First-principles data

Calculations on a neutral Sn-site vacancy in SnGe3SSe3 in R3m (supercell size: 32 atoms, reference: pure elements) with PBE yield an E_form of 0.67 eV.
Calculations on the (100) surface of PdNi2 in Immm (5.3 Å film) with BLYP (remark: doubtful: it includes the strain energy of another functional's geometry) yield a surface formation energy of 1.62 J m-2.
Calculations on a neutral Ge-site vacancy (site 1 of 15) in SnGe15 in P3m1 (periodic cell with 48 atoms) with PBEsol yield a calculated HOMO-LUMO gap of 0.000 eV.
Calculations on rock salt zirconium nitride(001) surface in Fm-3m (9.1-Å-thick slab) with rVV10 yield a calculated VBM–CBM gap of 0.00 eV. Experiment gives bulk ZrN (Fm-3m) a band gap of 0 eV (a metal, no gap).
Calculations on a (110)-oriented surface of sodium bismuthide (Na3Bi) in Fm-3m (13.4-Å-thick slab) with PBEsol yield a mean nearest-neighbour (NN) spacing of 3.202 Å, a film thickness t from the outermost nuclear positions of 11.29 Å and a smallest interatomic separation of 3.122 Å.
Calculations on vanadium on the Ta site in TaSiC2 in P6_3mc (1 out of 8) with PBE yield a lattice parameter along the a axis of 3.200 Å, a c lattice constant of 11.06 Å, a mean distance between the dopant and its 4 nearest neighbours of 1.993 Å and a ΔV/V (per-atom volumes) of -1.406 %.
With r²SCAN, we obtain for Br on the S site (site 3 of 4) in a sheet of Hf3S4Se2 (1 out of 12) (remark: doubtful) a total spin magnetic moment of the cell of 0.006 Bohr magnetons and a largest on-site spin moment of 0.001 Bohr magnetons.
Calculations on InGaN2 in Cm with PET-OMAD-S (machine-learned potential) yield a mean atomic volume of 13.4 Å³/atom.
With LAK, we obtain for neutral H in an interstitial position in GeSi2N4 in P2_1/m (periodic cell with 28 atoms) (remark: doubtful) a total spin magnetic moment of the cell of 1 Bohr magnetons.
With WC, we obtain for Cu2InAl3 in Fmm2 an electronic DOS in a window of about ±0.2 eV centered on the Fermi energy of 0.346 states/eV per atom.
Calculations on a neutral Ga-on-Al antisite in GaAlO3 in R32 (40-atom cell, from the pure elements) with PBE yield an E_form of 2.98 eV.
Calculations on the (111) surface of C in Fd-3m (10.3 Å film, hydrogen-capped) with LDA yield an IP of 3.86 eV.
Calculations on a neutral Ti-site vacancy in a sheet of titanium disulfide (TiS2) (periodic cell with 48 atoms) with PBE yield an electron work function of 6.27 eV.
Calculations on FeB-type titanium monosilicide(010) surface (5.4-Å-thick slab) with PBE yield an electron work function of 4.09 eV.
Calculations on GaAlAs2 in C2 with PBE yield a smallest interatomic separation of 2.482 Å.
Calculations on ZrSnS4 in P2/m with r2SCAN+D3(BJ) yield a calculated VBM–CBM gap of 0.27 eV.